Experiment gives NaPt2 (Fd-3m) at ambient pressure a = 7.482 Å (diffraction). At the PBEsol level, C15 NaPt2 (Fd-3m) (at p = 2.5 GPa) shows a lattice constant a of 7.433 Å, a density of 13.36 g/cm³ and a mean distance to the nearest neighbour of 2.779 Å. At the PBEsol level, rhombohedral Zn3InGaO6 (R3m) (at p = 12 GPa) shows a lattice constant a of 3.223 Å, a lattice constant c of 40.58 Å, a density of 6.505 g/cm³, a mean distance to the nearest neighbour of 1.932 Å, a shortest distance from In to its first shell of neighbours of 2.145 Å and a longest distance from In to its first shell of neighbours of 2.151 Å. In experiments on Sr2PbO4 (Pbam), a = 6.159, b = 10.078, c = 3.502 Å (orthorhombic Pbam, single crystal, single-crystal X-ray diffraction, on the paper's own axes). According to PBEsol, orthorhombic Sr2PbO4 (Pbam) has a lattice constant a of 6.151 Å, a lattice constant b of 10.09 Å, a lattice constant c of 3.508 Å, a density of 6.812 g/cm³, a mean distance to the nearest neighbour of 2.285 Å and a shortest distance from Pb to its first shell of neighbours of 2.128 Å. At the PBEsol level, tetragonal BaPd2CTe (P4mm) (-3% equibiaxial strain in (001)) shows a lattice constant a of 3.794 Å, a lattice constant c of 6.976 Å, a density of 8.098 g/cm³, a mean distance to the nearest neighbour of 2.480 Å, a shortest distance from Pd to its first shell of neighbours of 2.133 Å and a longest distance from Pd to its first shell of neighbours of 2.133 Å. At the PBE level, monoclinic BaNi4Sb6 (C2/c) shows a lattice constant a of 9.182 Å, a lattice constant b of 8.655 Å, a lattice constant c of 12.45 Å and a β of the conventional cell of 92.10 °. According to r2SCAN, trigonal ZrSiC2 (P3m1) has a lattice constant a of 3.316 Å, a lattice constant c of 16.80 Å, a density of 4.462 g/cm³ and a mean distance to the nearest neighbour of 1.995 Å. At the PBE+D3(BJ) level, trigonal WMoSe3Te (P3m1) shows a lattice constant a of 3.331 Å, a lattice constant c of 13.01 Å, a density of 8.558 g/cm³ and a mean distance to the nearest neighbour of 2.566 Å. At the r2SCAN level, monoclinic InLiO (C2/m) (at p = 4 GPa) shows a lattice constant a of 6.197 Å, a lattice constant b of 7.057 Å, a lattice constant c of 8.426 Å, a density of 4.969 g/cm³ and a mean distance to the nearest neighbour of 1.970 Å. At the PBE+U level, orthorhombic KMnZrF7 (Cmcm) shows a lattice constant a of 6.761 Å, a lattice constant b of 10.98 Å and a lattice constant c of 8.340 Å. At the PBEsol level, trigonal CoAgCu (P3m1) (-3% equibiaxial strain in (0001)) shows a lattice constant a of 2.559 Å, a lattice constant c of 13.19 Å, a density of 10.22 g/cm³, a mean distance to the nearest neighbour of 2.511 Å, a shortest distance from Cu to its first shell of neighbours of 2.486 Å and a longest distance from Cu to its first shell of neighbours of 2.733 Å. At the PBE level, tetragonal Mn6RuPtN2 (P4/mmm) (-1% equibiaxial strain in (110)) (remark: doubtful) shows a lattice constant a of 3.880 Å, a lattice constant c of 7.677 Å, a density of 9.395 g/cm³, a mean distance to the nearest neighbour of 2.079 Å, a shortest distance from N to its first shell of neighbours of 1.913 Å and a longest distance from N to its first shell of neighbours of 1.945 Å. According to PBE, rhombohedral Mg6ZnO7 (R-3m) (uniaxial strain ε = +0.8% along [0001]) has a lattice constant a of 3.010 Å, a lattice constant c of 52.04 Å, a density of 3.944 g/cm³, a mean distance to the nearest neighbour of 2.129 Å, a shortest distance from Mg to its first shell of neighbours of 2.114 Å and a longest distance from Mg to its first shell of neighbours of 2.132 Å. According to PBEsol, monoclinic CdSnSi2O7 (C2) has a lattice constant a of 6.775 Å, a lattice constant b of 8.539 Å, a lattice constant c of 4.680 Å, a density of 5.014 g/cm³, a mean distance to the nearest neighbour of 1.723 Å and a β of the conventional cell of 102.4 °. At the rev-vdW-DF2 level, rhombohedral SnPbSeTe (R3m) shows a lattice constant a of 4.434 Å, a lattice constant c of 21.71 Å, a density of 7.178 g/cm³, a mean distance to the nearest neighbour of 3.086 Å, a shortest distance from Sn to its first shell of neighbours of 3.032 Å and a longest distance from Sn to its first shell of neighbours of 3.177 Å. According to PBEsol, InGa2Sb2As (P3m1) has a lattice constant a of 4.316 Å, a lattice constant c of 10.63 Å, a density of 5.543 g/cm³, a mean distance to the nearest neighbour of 2.618 Å, a shortest distance from In to its first shell of neighbours of 2.629 Å and a longest distance from In to its first shell of neighbours of 2.741 Å. When unstrained WTe2 (orthorhombic, Pmn21) is measured, the density is 9.43 g/cm³ (298 K). According to rev-vdW-DF2, 2H-WTe2 (-1.5% equibiaxial strain in (0001)) has a lattice constant a of 3.496 Å, a lattice constant c of 14.22 Å, a density of 9.683 g/cm³, a mean distance to the nearest neighbour of 2.735 Å, a shortest distance from W to its first shell of neighbours of 2.735 Å and a longest distance from W to its first shell of neighbours of 2.735 Å. At the PBE level, orthorhombic BaSrAl8 (Cmmm) (uniaxial strain ε = -0.8% along [100]) shows a lattice constant a of 6.336 Å, a lattice constant b of 11.31 Å, a lattice constant c of 6.393 Å, a density of 3.196 g/cm³, a mean distance to the nearest neighbour of 2.831 Å and a shortest distance from Sr to its first shell of neighbours of 3.435 Å. According to rev-vdW-DF2, WMo2S4Se2 (P3m1) (+2.25% uniaxial strain along [1-100]) has a lattice constant a of 3.266 Å, a lattice constant c of 18.69 Å, a density of 6.454 g/cm³, a mean distance to the nearest neighbour of 2.443 Å, a shortest distance from W to its first shell of neighbours of 2.418 Å and a longest distance from W to its first shell of neighbours of 2.554 Å. At the PBEsol level, rhombohedral In3GaO6 (R3) shows a lattice constant a of 5.379 Å, a lattice constant c of 14.19 Å, a density of 7.146 g/cm³ and a mean distance to the nearest neighbour of 2.047 Å. In the lab, Ga4GeO8 (C2/m) shows a = 12.169, b = 3.005, c = 9.414 Å (diffraction, on the paper's own axes). According to PBE, α-Ga4GeO8 (at p = 12 GPa) has a lattice constant a of 11.71 Å, a lattice constant b of 3.008 Å, a lattice constant c of 9.447 Å, a density of 5.872 g/cm³, a mean distance to the nearest neighbour of 1.844 Å and a shortest distance from Ga to its first shell of neighbours of 1.817 Å. At the PBEsol level, orthorhombic InAl2P3 (Imm2) shows a lattice constant a of 3.958 Å, a lattice constant b of 11.87 Å, a lattice constant c of 5.602 Å, a density of 3.302 g/cm³ and a mean distance to the nearest neighbour of 2.390 Å. According to r2SCAN, Au2Cu2In3Sn (Pmm2) (+1% biaxial strain in the (010) plane) has a lattice constant a of 3.747 Å, a lattice constant b of 4.107 Å, a lattice constant c of 10.24 Å, a density of 10.37 g/cm³, a mean distance to the nearest neighbour of 2.701 Å and a shortest distance from Cu to its first shell of neighbours of 2.648 Å. At the rev-vdW-DF2 level, monoclinic ZrMoS4 (P2/m) shows a lattice constant a of 5.774 Å, a lattice constant b of 3.401 Å, a lattice constant c of 5.913 Å, a density of 4.510 g/cm³, a mean distance to the nearest neighbour of 2.465 Å and a β of the conventional cell of 90.23 °. In experiments on unstrained LaPd2P2 (I4/mmm), a = 4.188, c = 9.857 Å. At the PBEsol level, tetragonal LaPd2P2 (I4/mmm) (+2.4% equibiaxial strain in (001)) shows a lattice constant a of 4.256 Å, a lattice constant c of 9.643 Å, a density of 7.865 g/cm³, a mean distance to the nearest neighbour of 2.538 Å, a shortest distance from Pd to its first shell of neighbours of 2.486 Å and a longest distance from Pd to its first shell of neighbours of 2.486 Å.